We ran r²SCAN+rVV10 shifted to the HSE06 gap on orthorhombic AuRbTe₃U [Cmcm] and found that its refractive index at long wavelengths is 2.83, its electronic permittivity is 8.00, its refractive index at 589 nm is 3.31, its birefringence at long wavelengths is 0.413, its birefringence at 589 nm is 0.589 and its onset of direct absorption at 1 per μm is 1.60 eV.
When monoclinic MnS₂Sr [P2₁/c] is calculated with r²SCAN shifted to the HSE06 gap, the refractive index at long wavelengths is 2.27, the electronic permittivity is 5.14, the refractive index at 589 nm is 2.39, the birefringence at long wavelengths is 0.055, the birefringence at 589 nm is 0.060 and the Abbe number is 14.
We ran r²SCAN shifted to the HSE06 gap on Dy2Sn2O7 [Fd-3m] (remark: 4f levels left out) and found that its refractive index at long wavelengths is 1.94, its electronic permittivity is 3.77, its refractive index at 589 nm is 1.97, its Abbe number is 43, its onset of direct absorption at 1 per μm is 5.15 eV and its calculated onset above band gap is 0.61 eV.
We ran r²SCAN shifted to the HSE06 gap on CeCd(AsO4)2 [I-4m2] and found that its refractive index at long wavelengths is 1.99, its electronic permittivity is 3.94, its refractive index at 589 nm is 2.08, its birefringence at long wavelengths is 0.115, its birefringence at 589 nm is 0.134 and its Abbe number is 12.
When tetragonal Au₃Cs₂Rb [P4/mmm] is calculated with r²SCAN shifted to the HSE06 gap, the refractive index at long wavelengths is 2.48, the electronic permittivity is 6.14, the refractive index at 589 nm is 3.11, the birefringence at long wavelengths is 0.031, the birefringence at 589 nm is 0.088 and the onset of direct absorption at 1 per μm is 1.78 eV.
When rhombohedral Ga₂(TeO₃)₃·3H₂O [R3c] is calculated with r²SCAN shifted to the HSE06 gap, the refractive index at long wavelengths is 1.88, the electronic permittivity is 3.53, the refractive index at 589 nm is 1.92, the birefringence at long wavelengths is 0.070, the birefringence at 589 nm is 0.077 and the Abbe number is 33.
When rhombohedral La₃PaRb₃S₈ [R-3m] is calculated with r²SCAN+rVV10 shifted to the HSE06 gap, the refractive index at long wavelengths is 2.06, the electronic permittivity is 4.23, the refractive index at 589 nm is 2.12, the birefringence at long wavelengths is 0.140, the birefringence at 589 nm is 0.203 and the onset of direct absorption at 1 per μm is 2.03 eV.
When Yb2MgRuO6 [R-3] is calculated with r²SCAN shifted to the HSE06 gap, the refractive index at long wavelengths is 2.81, the electronic permittivity is 7.87, the birefringence at long wavelengths is 1.359, the birefringence at 589 nm is 2.548, the onset of direct absorption at 1 per μm is 1.89 eV and the calculated onset above band gap is 0.04 eV.
We ran r²SCAN+rVV10 shifted to the HSE06 gap on rhombohedral (CH₆N₃)(BF₄) [R3m] and found that its refractive index at long wavelengths is 1.48, its electronic permittivity is 2.18, its refractive index at 589 nm is 1.49, its birefringence at long wavelengths is 0.138, its birefringence at 589 nm is 0.145 and its Abbe number is 67. In experiments on it, the size of the birefringence is 0.113 (at 1014 nm, optically negative, refractive indices measured on a crystal wedge).
We ran r²SCAN+U+rVV10 shifted to the HSE06 gap on CdI2-type I₂Mn and found that its refractive index at long wavelengths is 2.18, its electronic permittivity is 4.75, its refractive index at 589 nm is 2.27, its birefringence at long wavelengths is 0.052, its birefringence at 589 nm is 0.063 and its Abbe number is 18.
We ran r²SCAN+rVV10 shifted to the HSE06 gap on monoclinic CdCl₂H₆N₂ [C2/m] and found that its refractive index at long wavelengths is 1.69, its electronic permittivity is 2.87, its refractive index at 589 nm is 1.72, its birefringence at long wavelengths is 0.054, its birefringence at 589 nm is 0.057 and its Abbe number is 46. As measured, CdCl2H6N2 (Cmm2) has a refractive index of 1.705 (at 589 nm, greatest principal value, grain immersion in white light).
When monoclinic F₆SnTi [C2/m] is calculated with r²SCAN shifted to the HSE06 gap, the refractive index at long wavelengths is 1.67, the electronic permittivity is 2.77, the refractive index at 589 nm is 1.71, the birefringence at long wavelengths is 0.011, the birefringence at 589 nm is 0.017 and the Abbe number is 20.
When orthorhombic AsCl₅ [Pmmn] is calculated with r²SCAN+rVV10 shifted to the HSE06 gap, the refractive index at long wavelengths is 1.87, the electronic permittivity is 3.49, the refractive index at 589 nm is 1.94, the birefringence at long wavelengths is 0.104, the birefringence at 589 nm is 0.134 and the onset of direct absorption at 1 per μm is 2.96 eV.
When orthorhombic CuEuLuS₃ [Cmcm] is calculated with r²SCAN shifted to the HSE06 gap, the refractive index at long wavelengths is 2.62, the electronic permittivity is 6.84, the refractive index at 589 nm is 2.53, the birefringence at long wavelengths is 0.172, the birefringence at 589 nm is 0.026 and the onset of direct absorption at 1 per μm is 1.59 eV.
When Na4UO2(CO3)3 [P-3c1] is calculated with r²SCAN shifted to the HSE06 gap, the refractive index at long wavelengths is 1.65, the electronic permittivity is 2.74, the refractive index at 589 nm is 1.68, the birefringence at long wavelengths is 0.084, the birefringence at 589 nm is 0.101 and the Abbe number is 33. When Na4UO2(CO3)3 (phase not stated) is measured, the refractive index is 1.531 (at 589 nm, least principal value).
When trigonal CrF₆MnNa [P321] is calculated with r²SCAN+U shifted to the HSE06 gap, the refractive index at long wavelengths is 1.48, the electronic permittivity is 2.19, the refractive index at 589 nm is 1.49, the birefringence at long wavelengths is 0.017, the birefringence at 589 nm is 0.019 and the Abbe number is 61.
We ran r²SCAN+U shifted to the HSE06 gap on perovskite CrErO₃ and found that its refractive index at long wavelengths is 2.09, its electronic permittivity is 4.37, its refractive index at 589 nm is 2.13, its birefringence at long wavelengths is 0.038, its birefringence at 589 nm is 0.041 and its Abbe number is 38.
When tetragonal CuNa₂Se₄Sn [I-4] is calculated with r²SCAN+rVV10 shifted to the HSE06 gap, the refractive index at long wavelengths is 2.63, the electronic permittivity is 6.92, the refractive index at 589 nm is 2.54, the birefringence at long wavelengths is 0.265, the birefringence at 589 nm is 0.302 and the onset of direct absorption at 1 per μm is 1.52 eV.
When orthorhombic ordered Ba₁.₅Ca₀.₅Ge [Ibam] is calculated with r²SCAN shifted to the HSE06 gap, the refractive index at long wavelengths is 3.88, the electronic permittivity is 15.0, the refractive index at 589 nm is 4.31, the birefringence at long wavelengths is 0.149, the birefringence at 589 nm is 0.421 and the onset of direct absorption at 1 per μm is 0.40 eV.
We ran r²SCAN shifted to the HSE06 gap on triclinic NaCm(SeO₄)₂ [P-1] and found that its refractive index at long wavelengths is 1.76, its electronic permittivity is 3.09, its refractive index at 589 nm is 1.78, its birefringence at long wavelengths is 0.052, its birefringence at 589 nm is 0.054 and its Abbe number is 53.
When rhombohedral AtB₁₂Cs₃H₁₂ [R-3m] is calculated with r²SCAN shifted to the HSE06 gap, the refractive index at long wavelengths is 1.78, the electronic permittivity is 3.18, the refractive index at 589 nm is 1.82, the birefringence at long wavelengths is 0.007, the birefringence at 589 nm is 0.009 and the Abbe number is 35.
When tetragonal GeHfO₆V [P4₂nm] is calculated with r²SCAN+U shifted to the HSE06 gap, the refractive index at long wavelengths is 2.19, the electronic permittivity is 4.78, the refractive index at 589 nm is 2.26, the birefringence at long wavelengths is 0.069, the birefringence at 589 nm is 0.066 and the Abbe number is 21.
We ran r²SCAN shifted to the HSE06 gap on monoclinic BaO₃Se [P2₁/c] and found that its refractive index at long wavelengths is 1.79, its electronic permittivity is 3.20, its refractive index at 589 nm is 1.81, its birefringence at long wavelengths is 0.129, its birefringence at 589 nm is 0.137 and its Abbe number is 42.
When hexagonal MnRaS₃ [P6₃/mmc] is calculated with r²SCAN shifted to the HSE06 gap, the refractive index at long wavelengths is 3.00, the electronic permittivity is 9.01, the refractive index at 589 nm is 3.62, the birefringence at long wavelengths is 0.331, the birefringence at 589 nm is 1.061 and the onset of direct absorption at 1 per μm is 1.30 eV.
When LiCrW2O8 [C2/c] is calculated with r²SCAN+U shifted to the HSE06 gap, the refractive index at long wavelengths is 2.22, the electronic permittivity is 4.93, the refractive index at 589 nm is 2.29, the birefringence at long wavelengths is 0.125, the birefringence at 589 nm is 0.139 and the Abbe number is 24.
We ran r²SCAN+rVV10 shifted to the HSE06 gap on monoclinic F₆RhTl [C2/m] and found that its refractive index at long wavelengths is 1.90, its electronic permittivity is 3.61, its refractive index at 589 nm is 2.02, its birefringence at long wavelengths is 0.408, its birefringence at 589 nm is 0.565 and its onset of direct absorption at 1 per μm is 2.88 eV.
When monoclinic Ce₂N₆Na₃Np [C2/m] is calculated with r²SCAN shifted to the HSE06 gap, the refractive index at long wavelengths is 2.60, the electronic permittivity is 6.78, the refractive index at 589 nm is 2.84, the birefringence at long wavelengths is 0.550, the birefringence at 589 nm is 0.680 and the onset of direct absorption at 1 per μm is 2.75 eV.
We ran r²SCAN+rVV10 shifted to the HSE06 gap on triclinic PtC₆N₄H₁₂Cl₂ [P-1] and found that its refractive index at long wavelengths is 1.76, its electronic permittivity is 3.08, its refractive index at 589 nm is 1.79, its birefringence at long wavelengths is 0.337, its birefringence at 589 nm is 0.367 and its Abbe number is 33.
We ran r²SCAN shifted to the HSE06 gap on NpPS4 [I41/acd] and found that its refractive index at long wavelengths is 2.32, its electronic permittivity is 5.37, its refractive index at 589 nm is 2.42, its birefringence at long wavelengths is 0.047, its birefringence at 589 nm is 0.056 and its Abbe number is 14.
We ran r²SCAN shifted to the HSE06 gap on hexagonal Ba₅ClO₁₂V₃ [P6₃/m] and found that its refractive index at long wavelengths is 1.88, its electronic permittivity is 3.54, its refractive index at 589 nm is 1.92, its birefringence at long wavelengths is 0.005, its birefringence at 589 nm is 0.004 and its Abbe number is 35.
When trigonal Br₆KRbTh [P-31c] is calculated with r²SCAN+rVV10 shifted to the HSE06 gap, the refractive index at long wavelengths is 1.67, the electronic permittivity is 2.80, the refractive index at 589 nm is 1.70, the birefringence at long wavelengths is 0.009, the birefringence at 589 nm is 0.010 and the Abbe number is 34.
When orthorhombic CsCuLu₂S₄ [Cmcm] is calculated with r²SCAN shifted to the HSE06 gap, the refractive index at long wavelengths is 2.39, the electronic permittivity is 5.71, the refractive index at 589 nm is 2.54, the birefringence at long wavelengths is 0.108, the birefringence at 589 nm is 0.141 and the onset of direct absorption at 1 per μm is 2.47 eV.